Simulation summary

At the LDA level, CoNi₂Al₃ (P4/mmm) (on the lattice of CoNi2Ga3) shows a N(E) within ~0.2 eV of E_F of 0.460 states/eV per atom.

At the LDA level, TaRuGe (P-6m2) shows a N(E) within ~0.2 eV of E_F of 0.475 states/eV per atom and an average v_F of 6.088 10⁵ m/s.

At the MS-B86bl level, In₄GaN₅ (I4/m) (-1.6% uniaxial strain along [100]) shows a calculated lowest direct bandgap of 1.129 eV. Experiment gives Ga0.2In0.8N (alloy, P63mc) a band gap of 0.98 eV (film, 10 K, photoluminescence).

At the LDA level, NbW₃Mo (Fmm2) shows a N(E) within ~0.2 eV of E_F of 0.457 states/eV per atom.

According to r2SCAN, Ta₃Nb₄Co₆ (R3̄m) (+0.75% biaxial strain in the (0001) plane) has a (0001) out-of-plane strain of -0.598 %.

According to r²SCAN+rVV10, Ta3Ag (Pm-3n) has a N(E) within ~0.2 eV of E_F of 1.456 states/eV per atom.

According to HSE06, CrMoFe2As4 (Pm) has a magnetization M of 1.02 Bohr magnetons per atom.

At the r²SCAN+D3(BJ) level, ReTiS₄ (R3m) (remark: doubtful: it includes the strain energy of another functional's geometry) shows a heat of formation of -0.93 eV/atom.

At the r²SCAN+rVV10 level, Bi2GaSbTe6 (Cm) shows a heat of formation of -0.20 eV/atom.

At the PBEsol level, Ni2AuIn (P42/mmc) shows a heat of formation of -0.08 eV/atom.

According to PBEsol, CePd₂Zn₃ (P6/mmm) has a N(E) within ~0.2 eV of E_F of 1.650 states/eV per atom, an electron spin polarization in an energy window around E_F of 55.17 % and a maximum spin magnetic moment on a single atom of 0.668 μB.

According to MACE-MPA-0 (machine-learned potential), SmScP₂ (R3̄m) has a stiffness matrix element C44 of 72.02 GPa, a polycrystalline Poisson's ratio ν (Hill average) of 0.214, a v_L (polycrystal) of 5.902 km s⁻¹, a polycrystalline shear wave velocity of 3.559 km s⁻¹ and a θ_D from elastic constants of 421.4 K.

According to r2SCAN, Ca₂ZnSO₆ (R3̄) has a harmonic mean of the directional hole effective masses of 1.897 m_0.

At the r2SCAN level, CdPdPtGe2 (I-4m2) shows a heat of formation of -0.22 eV/atom.

According to rev-vdW-DF2, PdP₂F₁₂ (P1̄) has a volume per atom of 12.6 A^3/atom.

At the PBEsol level, FeMn3Pd3 (P1) shows a magnetization M of 0.00 Bohr magnetons per atom.

At the GW (G0W0 from r²SCAN) level, Ba4Hf3Se10 (I4/mmm) shows a calculated band gap of 0.96 eV.

According to OFR2, CaIrIn₂ (Cmcm) has a heat of formation of -0.52 eV/atom.

According to GLLB-SC, GaAl₇P₂As₆ (Pm) (+2% biaxial strain in the (100) plane, other dimensions held) has a harmonic mean of the directional hole effective masses of 0.313 m_0.

According to SCAN, tantalum disulfide (R3̄m) has a N(E) within ~0.2 eV of E_F of 0.505 states/eV per atom.

According to PBEsol+D3(BJ), Ca₂PbI₆ (P3̄1m) has a lowest optical phonon frequency at Γ (imaginary shown as negative) of 19.23 cm⁻¹.

According to BLYP, CdMg₂ZnS₄ (P3m1) (P3m1 order with 30% unlike pairs) (remark: doubtful: it includes the strain energy of another functional's geometry) has an E − E(P3m1 order, 20% unlike pairs) of -0.329 meV/atom.

At the AM05 level, MgIn2SnAs4 (C2) (remark: doubtful: it includes the strain energy of another functional's geometry) shows an energy relative to the ordered I4̄2m structure of 5.121 meV/atom.

At the HISS level, Lu₂Cu₂SrPbS₆ (Amm2) (+1.5% uniaxial strain along [100]) shows a calculated band gap of 2.90 eV.